First-principles data

| crystal | space group | system | method | remark | result | expt. |
|---|---|---|---|---|---|---|
| monoclinic W3NbSe2Te6 | Pm, #6 | - | DFT (LDA) | - | density of states within about 0.4 eV of the Fermi level 0.333 states/eV per atom | - |
| tetragonal GaAgTe2 | P-421m, #113 | - | DFT (LDA) | - | density of states within about 0.2 eV of the Fermi level 0.453 states/eV per atom | - |
| trigonal CdZnSeTe | P3m1, #156 | -3% uniaxial strain along [1-100] | Stillinger-Weber (force field) | - | energy relative to the unstrained cell 5.451 meV/atom; uniaxial stress, positive in tension -2.093 GPa | - |
| TlP | Pm-3m | - | DFT (LDA) | doubtful | mean Fermi velocity 9.345 10⁵ m/s | - |
| CoVO3F2 | Cmcm | - | DFT-r2SCAN | - | largest spin moment on one atom 3.130 μB | - |
| rocksalt strontium oxide | Fm-3m, #225 | - | SevenNet-0 (machine-learned potential) | - | formation energy -2.76 eV per atom | formation enthalpy = -592 kJ/mol, or -3.068 eV/atom (NaCl type, 298 K) |
| crednerite CuMnO2 | - | +1.5% uniaxial strain along [010] | DFT-PBE | - | largest spin moment on one atom 3.661 μB | CuMnO2 (C2/m): ordered moment = 3.03 μB (for Mn, roughly, at 4 K, by neutron diffraction, on a powder) |
| orthorhombic Cu2GeSe3 | Imm2 | - | DFT-PBEsol | - | volume 21.1 Å³ per atom | Cu2GeSe3 (Cc): volume = 21.48 Å³/atom (293 K, diffraction) |
| trigonal ordered In0.5Ga0.5P | P3m1, #156 | +0.8% uniaxial strain along [0001] | PBE0@PBE | - | computed smallest direct gap 2.236 eV | unstrained In0.5Ga0.5P (alloy, F-43m): band gap = 1.9 eV (298 K, direct, random alloy (disordered Ga/In)) |
| tetragonal ordered HgSe0.5Te0.5 | P-4m2, #115 | - | DFT-PBE | - | lattice constant a 4.582 Å; lattice constant c 6.448 Å; density 7.455 g/cm³; mean distance to the nearest neighbour 2.773 Å; shortest distance from Hg to another atom 2.744 Å | - |
| m-hafnium oxide | - | +0.75% biaxial strain in the (001) plane | HSE06@PBE | - | computed band gap 5.88 eV | unstrained HfO2 (monoclinic, P21/c): band gap = 6.0 eV (approximate) |
| ScTaBO | P-6m2 | - | TPSS | - | density of states within about 0.2 eV of the Fermi level 0.234 states/eV per atom | - |
| tetragonal Rb2SnGeI6 | P4/mmm, #123 | - | PBEsol+D3 | - | formation energy -1.29 eV per atom | - |
| monoclinic GaAlSe3 | Cm, #8 | - | DFT-PBEsol | - | volume 22.0 Å³ per atom | - |
| Sb8Se6Te5S | - | 2D sheet, +1% biaxial strain in its plane | HSE06@PBE | doubtful | ionization energy 4.75 eV | - |
| trigonal Al2GeGa5 | P3m1, #156 | - | PET-MAD-S 1.6 (machine-learned potential) | - | formation energy 0.16 eV per atom | - |
| rhombohedral Nb2S2TeSe | R3m, #160 | - | PBE+D3(BJ) | - | lattice constant a 3.423 Å; lattice constant c 73.70 Å; density 6.083 g/cm³; mean distance to the nearest neighbour 2.538 Å; shortest distance from Se to its first shell of neighbours 2.614 Å; longest distance from Se to its first shell of neighbours 2.616 Å | - |
| Zr3TiO8 | I-42m | +2% biaxial strain in the (001) plane | LAK | - | computed smallest direct gap 3.884 eV | - |
| Y2Sc3InSb6 | Cm | - | DFT-r2SCAN | doubtful: it includes the strain energy of another functional's geometry | formation energy -0.96 eV per atom | - |
| calcite-type VBO3 | R-3c | +2.4% biaxial strain in the (0001) plane | DFT-PBE | - | density of states within about 0.2 eV of the Fermi level 0.417 states/eV per atom; spin polarisation near the Fermi level 100 %; largest spin moment on one atom 1.918 μB | - |
| pyrite-type zinc diselenide | - | - | revPBE+D3(BJ) | - | volume 20.0 Å³ per atom | - |
| tetragonal Li3CuO3 | P42/mnm, #136 | +3% biaxial strain in the (001) plane, other dimensions held | DFT-PBE | - | mean distance to the nearest neighbour 1.913 Å; shortest distance from Cu to its first shell of neighbours 1.861 Å; longest distance from Cu to its first shell of neighbours 1.911 Å | - |
| trigonal PbGeBr6 | P312, #149 | on the lattice of PbSnBr6 | r²SCAN+D3(BJ) | - | mean distance to the nearest neighbour 2.568 Å; mean distance from the Ge site to its 6 nearest neighbours 2.503 Å | - |
| monoclinic Mg5Zn2O7 | C2/m, #12 | +1.5% uniaxial strain along [010] | DFT-r2SCAN | - | lowest optical phonon at the zone centre (negative if imaginary) 165.6 cm⁻¹; mean electronic relative permittivity 3.438; long-wavelength refractive index (mean over directions) 1.854 | - |
| Co2SnWO7 | Cm | - | DFT-PBEsol | - | largest spin moment on one atom 2.480 μB | - |
| LiFePO4 | R-3 | - | LAK | not the ground state | magnetic moment 0.00 μB per atom | LiFePO4 (orthorhombic olivine, Pnma): saturation moment per atom = 0.6286 μB (single crystal, in a saturating field, 5 K, pulsed-field magnetization) |
| cubic Cd2Nb2O7 (cadmium pyroniobate) | Fd-3m, #227 | - | DFT-PBEsol | - | formation energy -2.19 eV per atom | - |
| orthorhombic In6P5As | C222, #21 | - | DFT (LDA) | - | computed band gap 0.35 eV | - |
| trigonal La2YSc3O9 | P3m1, #156 | - | DFT-r2SCAN | - | computed band gap 3.49 eV | - |
| tetragonal Tl2CsScF6 | I4/m, #87 | at 4 GPa | DFT-r2SCAN | doubtful | hole mass (harmonic mean over directions) 1.998 m_e | - |
| monoclinic MoReTe4 | Cm, #8 | - | r²SCAN+rVV10 | - | density of states within about 0.2 eV of the Fermi level 0.383 states/eV per atom | - |
| α-sodium metavanadate | - | +2% biaxial strain in the (001) plane, other dimensions held | PET-MAD-S 1.6 (machine-learned potential) | - | energy relative to the unstrained cell 2.447 meV/atom; mean in-plane stress, positive in tension 1.337 GPa | - |